Computed values

Crystal & Space group & Method & Mean atomic volume [Å³ per atom] & experiment \\
\hline
Ba$_2$CaCu$_2$Si$_2$ & Immm, orthorhombic & r²SCAN+rVV10 & 26.6 & - \\
NbNi$_6$Si & Pm$\bar{3}$m, cubic & r2SCAN & 11.2 & - \\
SnTaO$_3$ & C2, monoclinic & r2SCAN & 16.7 & SnTaO3 (Pm-3m): volume = 11.68 Å³/atom (diffraction) \\
Ti$_2$Co$_2$SnSb & P$\bar{4}$m2, tetragonal & r2SCAN & 17.0 & - \\
CaBi2O6 & P-31m & HSE06 & 14.7 & - \\
NaCu3Ti4O12 & P-1 & r2SCAN & 10.4 & - \\
SrSn$_2$N$_2$ & R$\bar{3}$m, rhombohedral & r²SCAN+rVV10 & 19.4 & - \\
Th$_2$Rh$_2$Pt$_4$Ga & C2/m, monoclinic & r2SCAN & 18.5 & - \\
Zr$_5$Ge$_4$ & Pnma, orthorhombic & r2SCAN & 19.4 & - \\
NaGdSi$_2$N$_4$ & Pca2$_1$, orthorhombic & HSE06 & 11.8 & - \\
Sr$_3$Ag$_2$As$_3$ & C2/c, monoclinic & r2SCAN & 26.9 & - \\
Ca$_3$Ni$_{20}$Ge$_6$ & Fm$\bar{3}$m, cubic & r2SCAN & 13.2 & - \\
PaS2 & P-3m1 & r²SCAN+rVV10 & 28.3 & - \\
CsRb & Pmma, orthorhombic & r2SCAN & 108.0 & - \\
HfZrCo$_2$Si$_8$Sb$_4$ & I422, tetragonal & r2SCAN & 19.1 & - \\
SmCu(CN2)2 & R-3m & r2SCAN & 16.5 & - \\
Zr$_2$Sn & P6$_3$/mmc, hexagonal & r2SCAN & 22.1 & - \\
Nb$_4$CoGa & Cmmm, orthorhombic & r2SCAN & 16.1 & - \\
Ta4Ga2C3 & P63/mmc & r2SCAN & 13.6 & - \\
TiW10Mo3S & P4/nmm & r2SCAN & 16.0 & - \\
NaSi$_6$N$_4$ & Cc, monoclinic & r2SCAN & 13.6 & - \\
NaLiAl$_2$Te$_4$ & I$\bar{4}$, tetragonal & r²SCAN+rVV10 & 31.8 & - \\
Sr$_2$AuAl$_7$ & P$\bar{4}$m2, tetragonal & r2SCAN & 21.7 & - \\
Ca4NdV3O13 & P-3 & r²SCAN+U & 13.9 & - \\